With SevenNet-l3i5 (machine-learned potential), we obtain for cubic NiCuTe (F-43m, No. 216) an arithmetic mean of the Voigt and Reuss shear moduli of 16.89 GPa, an isotropic Young's modulus in the Voigt–Reuss–Hill (VRH) scheme of 47.86 GPa, an elastic stiffness constant C11 of 112.8 GPa, an elastic stiffness constant C12 of 87.47 GPa, an elastic stiffness constant C44 of 20.50 GPa and a Poisson's ratio from the Hill-averaged bulk and shear moduli of 0.417.

With GGA-PBEsol, we obtain for orthorhombic magnesium metasilicate (Ibam, No. 72) (+3.38% [001]/[010] shear strain) a frequency of the lowest Γ-point optical mode (negative values denote imaginary frequencies) of 11.95 cm-1.

Calculations on C15 ZrCr2 (Fd-3m, No. 227) with r²SCAN yield a density of states N(E) averaged over approximately E_F ± 0.4 eV of 0.770 states/eV per atom.

With GGA-PBEsol, we obtain for trigonal Al2B6N5P3 (P3m1, No. 156) (-3% (0001) biaxial strain) a mean atomic volume of 8.8 Å^3/atom.

Calculations on Cs3TaS2Se2 (Fmm2) with EV93 yield an electron effective mass m* of 1.07 mₑ.

With r²SCAN, we obtain for monoclinic LuTaS4 (C2/c, No. 15) a calculated E_g^dir of 0.936 eV.

With vdW-DF3-opt2, we obtain for monoclinic HfTa3Rh4 (Cm, No. 8) (ε_biax = +1.6% in the (001) plane, all other strains zero) a density of states N(E) averaged over approximately E_F ± 0.2 eV of 0.820 states/eV per atom.

Calculations on Be4CdZn3S8 (P3m1) with DFT-LDA yield a calculated E_g^dir of 2.019 eV.

Calculations on tetragonal YAu2In2 (I4/mmm, No. 139) with optB86b-vdW yield a density of states N(E) averaged over approximately E_F ± 0.2 eV of 0.482 states/eV per atom.

With HSE, we obtain for tetragonal Ti2ZnGe (P4/mmm, No. 123) a calculated E_g of 0.00 eV.

With r2SCAN+SOC, we obtain for SrPdCd (P-6m2) a density of states N(E) averaged over approximately E_F ± 0.2 eV of 0.436 states/eV per atom.

With r2SCAN+D4, we obtain for orthorhombic Ga3Al2AsSb4 (Imm2, No. 44) (uniaxial [010] strain of +1.5%, laterally clamped) a calculated E_g of 0.54 eV.

With GGA-PBEsol, we obtain for tetragonal Ta4Nb3V (P4/mmm, No. 123) a density of states N(E) averaged over approximately E_F ± 0.2 eV of 1.483 states/eV per atom, an arithmetic mean of the Voigt and Reuss shear moduli of 53.45 GPa, an isotropic Young's modulus in the Voigt–Reuss–Hill (VRH) scheme of 147.0 GPa, an elastic stiffness constant C11 of 279.6 GPa, an elastic stiffness constant C12 of 151.6 GPa and an elastic stiffness constant C13 of 155.7 GPa.

Calculations on rhombohedral iridium trioxide (R-3c, No. 167) with LDA (VWN) yield a density of states N(E) averaged over approximately E_F ± 0.4 eV of 0.558 states/eV per atom.

Calculations on orthorhombic CaZn (Cmcm, No. 63) with GGA-PBEsol yield a density of states N(E) averaged over approximately E_F ± 0.2 eV of 0.811 states/eV per atom and an average electron speed at the Fermi level of 4.470 10⁵ m/s.

Calculations on monoclinic CsAgAsCl6 (C2, No. 5) with DFT-LDA (remark: doubtful: the average over energy may be far from the value at the Fermi level itself, and can even change the other way) yield a density of states N(E) averaged over approximately E_F ± 0.2 eV of 0.574 states/eV per atom.

Calculations on monoclinic Hf5Se (C2/m, No. 12) (in the unit cell of Hf5Te) with DFT-LDA yield a density of states N(E) averaged over approximately E_F ± 0.2 eV of 1.085 states/eV per atom.

With r2SCAN+rVV10, we obtain for monoclinic Sn4S5O (Cm, No. 8) a crystal density of 4.479 g/cm^3, an average nearest-neighbour interatomic distance of 2.399 Å, a cell length a of 15.39 Å, a unit-cell edge length b of 3.656 Å, a unit-cell parameter c of 9.679 Å and a conventional unit cell angle β of 117.6 deg.

Calculations on monoclinic LaLuNb2O8 (Cm, No. 8) (ε_biax = +2% in the (001) plane, all other strains zero) with r²SCAN yield a frequency of the lowest Γ-point optical mode (negative values denote imaginary frequencies) of -91.72 cm-1, an average high-frequency dielectric constant of 4.806 and a n_avg (long-wavelength limit, mean over directions) of 2.192.

With WC, we obtain for ScNi4Zn (F-43m) a density of states N(E) averaged over approximately E_F ± 0.2 eV of 0.647 states/eV per atom.

Calculations on tetragonal Mg2CuInS4 (I-42m, No. 121) with GGA-PBEsol yield a calculated E_g of 1.12 eV.

Calculations on tetragonal CsSrP (P4/nmm, No. 129) with SCAN yield a reciprocal of the direction-averaged inverse hole effective mass of 1.068 mₑ.

With r²SCAN, we obtain for trigonal YGa2Ge2 (P-3m1, No. 164) (in the unit cell of YAl2Ge2) (remark: doubtful) a (ρλ)_c of 33.29 10⁻¹⁶ Ω m².

With PET-OMat-S (machine-learned potential), we obtain for cubic LaSrMgIn (F-43m, No. 216) a bulk modulus B_0 of 32 GPa.

With r²SCAN, we obtain for tetragonal Na2CdSiSe4 (I-42m, No. 121) a low-frequency dielectric constant of 14.7.

With GGA-PBEsol, we obtain for SrCaSe4 (P2/c) a low-frequency dielectric constant of 16.2.

Calculations on monoclinic Sr5CaAg4Li2 (C2/m, No. 12) with r²SCAN yield a density of states N(E) averaged over approximately E_F ± 0.4 eV of 0.748 states/eV per atom.

With WC, we obtain for FePt2Cd (P4/mmm) (remark: doubtful: it includes the strain energy of another functional's geometry) a formation enthalpy of -0.28 eV/atom.

Calculations on orthorhombic TiTaNi2Si2 (Amm2, No. 38) with r2SCAN+rVV10 yield a mean atomic volume of 13.4 Å^3/atom.

Calculations on tetragonal NbRh (P4/mmm, No. 123) with r²SCAN yield a mean atomic volume of 15.6 Å^3/atom. As measured, NbRh (P4/mmm) has a volume of 15.38 Å³/atom (diffraction).

Calculations on cubic BeZn3S4 (P-43m, No. 215) with DFT-LDA yield a low-frequency dielectric constant of 8.5.

Calculations on tetragonal Na5PS (P4/mmm, No. 123) with SOGGA yield a bulk modulus B_0 of 29 GPa.